DFT results

When Ta substituting for Zr (15-fold site) in Zr5Ge3 [P63/mcm] (10% Ta) is calculated with r2SCAN, the lattice constant a is 8.055 Å, the lattice constant c is 5.580 Å, the mean distance from the doped site to its 15 nearest neighbours is 3.222 Å and the change in volume per atom is -1.834 %.

When the (100) MoFr₂OCl₅ surface [I4mm] (thickness t = 3.6 Å) is calculated with BEEF-vdW, the ionization potential is 5.60 eV.

When the point defect Ni_{Co} (site 3 of 3) in Co₃Ta [I4/mmm] (1/24 substitution) is calculated with r2SCAN, the density of states within about 0.4 eV of the Fermi level is 1.055 states/eV per atom.

When Cd₂Ag₃CuI₈ [C2] is calculated with PET-OMat-S (machine-learned potential), the formation energy is -0.52 eV per atom.

When the point defect Se_{In} in 2H-InAs (1/18 substitution) is calculated with HISS, the calculated widest gap near the Fermi level is 0.674 eV and the largest spin moment on one atom is 0.037 μB. In experiments on InAs (wurtzite, P63mc), the band gap is 0.44 eV (nanostructure, 300 K, polarized photocurrent spectroscopy).

We ran PBEsol on the point defect Fe_{Ni} in Al₅NiIrRu₃ [P4mm] (1/4 substitution) and found that its lattice constant a is 2.972 Å, its lattice constant c is 14.65 Å, its mean distance from the doped site to its 14 nearest neighbours is 2.699 Å and its change in volume per atom is 0.023 %.

When the point defect Zrᵢ× in AlGaZr [Pnma] (24-atom simulation cell) is calculated with r2SCAN, the density of states within about 0.4 eV of the Fermi level is 0.415 states/eV per atom.

We ran HSE06 on the (001) Pt₂Ta surface [Pnma] (thickness t = 4.3 Å) and found that its calculated band gap is 0.00 eV.